How well do first-principles methods describe RbMn(CN)3 (P21/c)?

### Volume
| source | value | notes |
|---|---|---|
| DFT-r2SCAN | 16.71 Å³/atom | calculated |
| lab | 17.48 Å³/atom | 293 K, diffraction |